Computed values

compound & space group & functional & remark & result & experiment \\
\hline
GeTe & Cmc2$_{1}$ & HSE06+D3 & with a line 68% as strong at 162 cm⁻¹ & position of the strongest Raman peak (HSE06) 137 cm⁻¹ & - \\
Mn(BF4)F & C2/c & DFT-HSE06 & - & position of the strongest Raman peak (HSE06) 795 cm⁻¹; dS/dΩ of the strongest Raman line with ω > 50 cm⁻¹ (HSE06) 6.9 10⁻⁹ per cm and steradian; total Raman scattering efficiency above 50 cm⁻¹ (HSE06, LO modes excluded) 19.6 10⁻⁹ per cm and steradian; fraction of the total integrated Raman intensity in the strongest peak (HSE06) 35 %; HSE06 maximum zone-center phonon frequency without the non-analytical term correction 1109 cm⁻¹ & - \\
SnNiLi$_{2}$O$_{4}$ & P2/m & DFT-HSE06 & - & position of the strongest Raman peak (HSE06) 611 cm⁻¹; dS/dΩ of the strongest Raman line with ω > 50 cm⁻¹ (HSE06) 163.9 10⁻⁹ per cm and steradian; total Raman scattering efficiency above 50 cm⁻¹ (HSE06, LO modes excluded) 204.6 10⁻⁹ per cm and steradian; fraction of the total integrated Raman intensity in the strongest peak (HSE06) 80 %; HSE06 maximum zone-center phonon frequency without the non-analytical term correction 611 cm⁻¹ & - \\
Zn$_{2}$BaP$_{2}$ & P$\bar{3}$m1 & DFT-HSE06 & - & position of the strongest Raman peak (HSE06) 83 cm⁻¹; dS/dΩ of the strongest Raman line with ω > 50 cm⁻¹ (HSE06) 2091.9 10⁻⁹ per cm and steradian; total Raman scattering efficiency above 50 cm⁻¹ (HSE06, LO modes excluded) 3312.5 10⁻⁹ per cm and steradian; fraction of the total integrated Raman intensity in the strongest peak (HSE06) 63 %; HSE06 maximum zone-center phonon frequency without the non-analytical term correction 299 cm⁻¹ & - \\
Ho$_{6}$PoO$_{12}$ & R$\bar{3}$ & DFT-HSE06 & - & position of the strongest Raman peak (HSE06) 674 cm⁻¹; dS/dΩ of the strongest Raman line with ω > 50 cm⁻¹ (HSE06) 638.9 10⁻⁹ per cm and steradian; total Raman scattering efficiency above 50 cm⁻¹ (HSE06, LO modes excluded) 1132.6 10⁻⁹ per cm and steradian; fraction of the total integrated Raman intensity in the strongest peak (HSE06) 56 %; HSE06 maximum zone-center phonon frequency without the non-analytical term correction 674 cm⁻¹ & - \\
BaZnPF & P4/nmm & DFT-HSE06 & with a line 85% as strong at 225 cm⁻¹ & position of the strongest Raman peak (HSE06) 200 cm⁻¹ & - \\
NiSr$_{2}$O$_{3}$ & Immm & DFT-HSE06 & - & position of the strongest Raman peak (HSE06) 535 cm⁻¹; dS/dΩ of the strongest Raman line with ω > 50 cm⁻¹ (HSE06) 131.1 10⁻⁹ per cm and steradian; total Raman scattering efficiency above 50 cm⁻¹ (HSE06, LO modes excluded) 190.1 10⁻⁹ per cm and steradian; fraction of the total integrated Raman intensity in the strongest peak (HSE06) 69 %; HSE06 maximum zone-center phonon frequency without the non-analytical term correction 554 cm⁻¹ & - \\
CuLiO$_{2}$ & P2$_{1}$/c & DFT-HSE06 & with a line 83% as strong at 599 cm⁻¹ & position of the strongest Raman peak (HSE06) 535 cm⁻¹ & - \\
Zr$_{6}$BeCl$_{12}$ & R$\bar{3}$ & DFT-HSE06 & - & position of the strongest Raman peak (HSE06) 214 cm⁻¹; dS/dΩ of the strongest Raman line with ω > 50 cm⁻¹ (HSE06) 2340.3 10⁻⁹ per cm and steradian; total Raman scattering efficiency above 50 cm⁻¹ (HSE06, LO modes excluded) 6983.6 10⁻⁹ per cm and steradian; fraction of the total integrated Raman intensity in the strongest peak (HSE06) 34 %; HSE06 maximum zone-center phonon frequency without the non-analytical term correction 722 cm⁻¹ & - \\
BaNaH$_{2}$F & Pnma & DFT-HSE06 & with a line 97% as strong at 721 cm⁻¹ & position of the strongest Raman peak (HSE06) 523 cm⁻¹ & - \\
IrBaLiF$_{6}$ & F$\bar{4}$3m & DFT-HSE06 & with a line 98% as strong at 588 cm⁻¹ & position of the strongest Raman peak (HSE06) 91 cm⁻¹ & - \\
PdCu$_{3}$O$_{4}$ & Cmmm & DFT-HSE06 & with a line 93% as strong at 683 cm⁻¹ & position of the strongest Raman peak (HSE06) 343 cm⁻¹ & - \\
VS$_{2}$ & P6$_{3}$/mmc & HSE06+D3 & - & position of the strongest Raman peak (HSE06) 383 cm⁻¹; dS/dΩ of the strongest Raman line with ω > 50 cm⁻¹ (HSE06) 20396.0 10⁻⁹ per cm and steradian; total Raman scattering efficiency above 50 cm⁻¹ (HSE06, LO modes excluded) 24714.6 10⁻⁹ per cm and steradian; fraction of the total integrated Raman intensity in the strongest peak (HSE06) 83 %; HSE06 maximum zone-center phonon frequency without the non-analytical term correction 489 cm⁻¹ & VS2 (P-3m1): highest zone-centre phonon 390 cm⁻¹ (powder, 5 K, far-infrared absorption in a CsI pellet) \\
delafossite LaCuO2 & R-3m & DFT-HSE06 & - & position of the strongest Raman peak (HSE06) 305 cm⁻¹; dS/dΩ of the strongest Raman line with ω > 50 cm⁻¹ (HSE06) 177.1 10⁻⁹ per cm and steradian; total Raman scattering efficiency above 50 cm⁻¹ (HSE06, LO modes excluded) 182.9 10⁻⁹ per cm and steradian; fraction of the total integrated Raman intensity in the strongest peak (HSE06) 97 %; HSE06 maximum zone-center phonon frequency without the non-analytical term correction 643 cm⁻¹ & highest zone-centre phonon 652 cm⁻¹ (3-layer polytype, powder, Raman) \\
VLaSrO$_{5}$ & P2$_{1}$/c & DFT-HSE06 & with a line 83% as strong at 349 cm⁻¹ & position of the strongest Raman peak (HSE06) 958 cm⁻¹ & - \\
NiNa$_{2}$O$_{2}$ & I4/mmm & DFT-HSE06 & - & position of the strongest Raman peak (HSE06) 771 cm⁻¹; dS/dΩ of the strongest Raman line with ω > 50 cm⁻¹ (HSE06) 123.8 10⁻⁹ per cm and steradian; total Raman scattering efficiency above 50 cm⁻¹ (HSE06, LO modes excluded) 226.1 10⁻⁹ per cm and steradian; fraction of the total integrated Raman intensity in the strongest peak (HSE06) 55 %; HSE06 maximum zone-center phonon frequency without the non-analytical term correction 832 cm⁻¹ & - \\